Compound  Space group  Case  Theory  Result  measured
beta-MgSO4  -  (110) facet  r2SCAN meta-GGA  surface energy 0.67 J/m²  -
TlTeF5  Pnma  -  GLLB-SC  calculated excess of the least direct gap over the band gap in GLLB-SC 0.33 eV  -
HfN on 2.1 nm HfO2 and 0.5 nm SiO2, oxygen plane with 3 N  -  -  Ours   (PBE)  threshold voltage -0.406 V; log10 of the gate leakage -0.995 A/cm²; effective work function 3.79 eV; work of separation 7.95 J/m²  -
Ac-Pt compound Ac2Pt  R-3m  -  r2SCAN meta-GGA  net moment 0.00 μB per atom  -
Th2O2NF  R3m  -  HSE06 hybrid DFT  calculated band gap 4.54 eV  -
Na3PO4  R3c  -  r2SCAN meta-GGA  energy of formation -2.34 eV per atom  Na3PO4 (P-421c): formation enthalpy = -1917.4 kJ/mol (298 K)
Sr3H10B2F2  C2/m  site: Sr1  a calculation of Ce³⁺'s light (PBEsol ΔSCF and a learned potential's force constants)  width of each of Ce³⁺'s two emission bands at 300 K 383 meV  -
potassium tantalum nitride (KTa3N5)  Cmcm  -  DFT (PBE)  energy of formation -0.81 eV per atom  -